How well do first-principles methods describe CrB4 (Immm)?

### Volume
| source | value | notes |
|---|---|---|
| MACE-MPA-0 (machine-learned potential) | 7.524 Å³/atom | calculated |
| DFT (r2SCAN) | 7.36 Å³/atom | calculated |
| SevenNet-0 (machine-learned potential) | 7.443 Å³/atom | calculated |
| vdW-DF3-opt1 | 7.363 Å³/atom | calculated |
| WC | 7.341 Å³/atom | calculated |
| MS-PBEl | 7.419 Å³/atom | calculated |
| hybrid DFT (HSE06) | 7.234 Å³/atom | calculated |
| SOGGA11 | 7.605 Å³/atom | calculated |
| DFT (LDA) | 7.117 Å³/atom | calculated |
| r2SCAN+rVV10 | 7.338 Å³/atom | calculated |
| DFT (PBEsol) | 7.277 Å³/atom | calculated |
| PET-OMAD-S (machine-learned potential) | 7.287 Å³/atom | calculated |
| SevenNet-l3i5 (machine-learned potential) | 7.434 Å³/atom | calculated |
| AM05 | 7.25 Å³/atom | calculated |
| expt. | 7.45 Å³/atom | diffraction |